DFT results

HSE06@PBE predicts that the Va_Cl⁰ defect in a sheet of Al1 Cl3 (32-atom cell) has a calculated widest gap in the density of states around E_F of 3.454 eV, a calculated occupied-unoccupied gap of 2.076 eV, a net spin magnetic moment per cell of 1 μB and a largest atomic spin magnetic moment of 0.094 μB. WC gives the F_O defect (next to 3 Nb) in ζ-Nb2O5 (1 in 20) a calculated widest gap in the density of states around E_F of 2.388 eV and a calculated occupied-unoccupied gap of 0.000 eV. Experimentally, Nb2O5 (phase not stated) has a band gap of 3.4 eV (n-type). r2SCAN+rVV10 gives zinc-blende BeSe [F-43m] a calculated widest gap in the density of states around E_F of 3.021 eV and a calculated occupied-unoccupied gap of 3.021 eV. In the lab, it shows a band gap of 4.0 eV. PBE+D3(BJ) gives the Br_I defect in I1 Sb1 Se1 [Pnma, no. 62] (1 in 8) a calculated widest gap in the density of states around E_F of 1.267 eV and a calculated occupied-unoccupied gap of 1.267 eV. Experimentally, undoped I1 Sb1 Se1 (Pnma) has an optical gap of 1.63 eV (optical absorption). PBE+D3(BJ) gives the Va_K⁰ defect (10-fold site) in Cd1 K4 P2 [R-3m, no. 166] (28-atom cell) a calculated widest gap in the density of states around E_F of 0.875 eV and a calculated occupied-unoccupied gap of 0.000 eV. DFT (PBE) predicts that a neutral Cl interstitial in Rb2SnBr3Cl3 [Fmm2] (36-atom cell) has a calculated widest gap in the density of states around E_F of 1.239 eV and a calculated occupied-unoccupied gap of 0.340 eV. Experimentally, undoped Rb2SnBr3Cl3 (alloy, Fm-3m) has an optical gap of 3.14 eV (diffuse reflectance). DFT (PBE) predicts that calcite CaCO3 [R-3c, no. 167] has a calculated widest gap in the density of states around E_F of 5.159 eV and a calculated occupied-unoccupied gap of 5.159 eV. DFT (PBEsol) gives the As_Se defect (site 3 of 4) in S1 Se3 Zn4 [Cm, no. 8] (8.33% As) a calculated widest gap in the density of states around E_F of 1.226 eV and a calculated occupied-unoccupied gap of 0.000 eV.